Simulation summary

HSE06 predicts that cubic perovskite SrRuO3 (at 10 GPa) has a max. atomic spin moment m_s of 1.107 μ_B. Experimentally, SrRuO3 (Pnma) at ambient pressure has an ordered moment of 1.4 μB (for Ru, neutron powder diffraction).
MACE-MPA-0 (machine-learned potential) gives tetragonal KYTi2O6 (space group P4/mmm, #123) a V/N of 11.8 Å3/atom.
PBE gives tetragonal TiTaC2 (space group P4/mmm, #123) a density of electronic states g(E) within roughly 0.2 eV on either side of the Fermi level of 0.301 states/eV per atom, an average band velocity magnitude at E_F of 6.911 10⁵ m/s, a Voigt–Reuss–Hill shear modulus of 217.0 GPa, a VRH Young's modulus of 521.2 GPa, a C11 of 571.0 GPa and a C12 of 183.2 GPa.
PET-OMat-S (machine-learned potential) gives tetragonal Co2RhAl3 (space group P4/mmm, #123) an E_f of -0.75 eV atom⁻¹.
HSE06@PBE predicts that monoclinic Na2H2OS (space group Pm, #6) has a calculated smallest direct gap of 4.696 eV.
PBEsol gives tetragonal Ba2TiMoO6 (space group P4/mmm, #123) (-3.6% uniaxial strain along [110]) a V/N of 12.6 Å3/atom.
PET-OMAD-S+D3(BJ) (machine-learned potential) predicts that tetragonal Cs2Sn2Cl3Br3 (space group P4mm, #99) (+0.8% biaxial strain in the (110) plane) has a strain energy of 0.554 meV/atom and an average in-plane normal stress (+ tensile, − compressive) of 0.317 GPa.
PBEsol predicts that rhombohedral HfTi3N4 (space group R-3m, #166) has a crystallographic density D_x of 7.976 g/cm^3, a mean nearest-neighbor separation of 2.133 angstrom, a unit cell dimension a of 3.034 angstrom, a cell length c of 29.62 angstrom and a Ti-site bond length averaged over the 6 nearest neighbours of 2.125 angstrom.
PBEsol gives monoclinic HfZrMo2O8 (space group P2/m, #10) a CBM effective mass of 0.84 mₑ.
SCAN gives tetragonal TmNi2Si2 (space group I4/mmm, #139) a calculated band gap of 0.00 eV.
PBE gives a sheet of Mo3S5Se (remark: doubtful) an electron affinity of 3.80 eV.
PBEsol predicts that cubic SrTiO3 (space group Pm-3m, #221) (+1.5% biaxial strain in the (001) plane) has a calculated smallest direct gap of 2.102 eV. Experiment gives unstrained SrTiO3 (cubic perovskite, Pm-3m) a smallest direct gap of 3.77 eV (single crystal, 300 K, spectroscopic ellipsometry).
r2SCAN predicts that LaNiBN (space group P4/nmm) (+1.6% biaxial strain in the (110) plane) has a density of electronic states g(E) within roughly 0.2 eV on either side of the Fermi level of 0.444 states/eV per atom, a strain energy of 5.775 meV/atom and an average in-plane normal stress (+ tensile, − compressive) of 4.385 GPa.
r2SCAN gives monoclinic Ti2Ni2GeSi3 (space group Pm, #6) (+1% biaxial strain in the (001) plane) a density of electronic states g(E) within roughly 0.2 eV on either side of the Fermi level of 0.593 states/eV per atom.
PET-OMat-S (machine-learned potential) gives rhombohedral PdNiSi4 (space group R-3m, #166) (remark: doubtful: it relaxed to a cell whose proportions differ from the given one's by over 8%) a Voigt–Reuss–Hill shear modulus of 31.96 GPa, a VRH Young's modulus of 88.73 GPa, a C11 of 184.4 GPa, a C12 of 113.4 GPa, a C13 of 104.2 GPa and a C33 of 177.8 GPa.
PBEsol predicts that hexagonal close-packed K has a lowest optical phonon frequency at Γ (imaginary shown as negative) of 33.24 cm^-1.
PBEsol predicts that tetragonal NiGa4 (space group I4/mmm, #139) has a lowest optical phonon frequency at Γ (imaginary shown as negative) of 76.87 cm^-1.
LDA gives monoclinic CoNiGeSi (space group Pm, #6) a density of electronic states g(E) within roughly 0.2 eV on either side of the Fermi level of 0.357 states/eV per atom.
mBJ predicts that rhombohedral GeSi7 (space group R3m, #160) (-1.5% biaxial strain in the (0001) plane) has a calculated band gap of 1.01 eV.
PW91 predicts that Cu5Al3 (space group P-6m2) has a calculated band gap of 0.00 eV.
GLLB-SC predicts that trigonal CsRbSnF6 (space group P3m1, #156) (+1% biaxial strain in the (10-10) plane) has a calculated smallest direct gap of 9.501 eV.
HSE06 predicts that cubic Sr3AsBi (space group Pm-3m, #221) (at 3 GPa) has a calculated band gap of 0.38 eV.
PBEsol gives NiAs-type NiBi (space group P6_3/mmc, #194) a V/N of 18.9 Å3/atom.
HSE03 gives hexagonal GeSb4Te7 (space group P-3m1) (+2.4% biaxial strain in the (0001) plane, other dimensions held) a calculated band gap of 0.45 eV. Experimentally, GeSb4Te7 (amorphous) has an optical gap of 0.5 eV (film, optical transmission).